First-principles data

DFT-PBE predicts that the neutral V_Be defect (site 3 of 10) in Be24HfMn intermetallic (C2/m) (26-atom simulation cell) has a density of states within about 0.4 eV of the Fermi energy of 0.225 states/eV per atom, an electron spin polarization in an energy window around E_F of 0.42 %, a total spin magnetic moment of the cell of 2.093 μ_B and a maximum spin magnetic moment on a single atom of 2.247 μ_B.
HSE06@PBE gives the neutral Ga_Al defect (site 3 of 5) in gallium aluminum nitride (GaAl5N6) (Cm) (36-atom simulation cell) a computed width of the largest electronic gap close to E_F of 4.805 eV and a computed HOMO-LUMO gap of 4.805 eV.
revPBE+D3(BJ) gives a (010)-oriented LiSbSe2 surface (P21/m) (17.2-Å-thick slab) (remark: doubtful: it includes the strain energy of another functional's geometry) an E_surf of 0.37 J/m2.
DFT (r2SCAN) predicts that the N_O defect in rutile GeO2 (P42/mnm) (1-in-16 replacement) has a total spin magnetic moment of the cell of 1 μ_B.
DFT-PBE predicts that the (100) surface of VMoPt4 (C2/m) (4.2 Å film) has an E_surf of 2.34 J/m2.
DFT-PBE gives the neutral V_Ga defect in a sheet of gallium sulfide (GaS) (S-rich environment, 36 atoms per supercell) (remark: doubtful: it includes the strain energy of another functional's geometry) an energy of formation of 1.59 eV.
DFT (r2SCAN) predicts that indium aluminum gallium nitride (In3Al2GaN6) (C2/m) (remark: doubtful) has a CBM effective mass of 0.31 m0.
PBEsol+D3(BJ) predicts that magnesium zinc oxide (MgZn4O5) (Cm) has a computed width of the largest electronic gap close to E_F of 1.244 eV and a computed HOMO-LUMO gap of 1.244 eV. In experiments on Mg0.2Zn0.8O (wurtzite, P63mc), the band gap is 3.58 eV (film, 300 K, UV-Vis transmittance and reflectance).
DFT-PBE predicts that the (100) surface of YZnAsO (P4/nmm) (5.9 Å film) has a VBM depth below vacuum of 3.49 eV.
DFT-PBEsol predicts that a (100)-oriented AsIn3PSb surface (Imm2) (6.6-Å-thick slab) has a VBM depth below vacuum of 4.65 eV.
DFT-PBE gives a (001)-oriented surface of cadmium hafnium oxide (CdHfO3) (C2/m) (21.2-Å-thick slab) an E_surf of 0.82 J/m2.
DFT (LDA) predicts that a sheet of GeSb2Te4 (R3m) (1 layer) (remark: doubtful) has a VBM depth below vacuum of 4.82 eV.